crystal  symmetry  theory  remark  top zone-centre optical mode [cm⁻¹]  observed
hexagonal diamond Sn  P63/mmc  GFN1-xTB (tight binding)  without LO-TO splitting  224  Sn (beta-Sn, body-centred tetragonal, I41/amd): highest zone-centre phonon 125.1 cm⁻¹ (300 K, Raman scattering)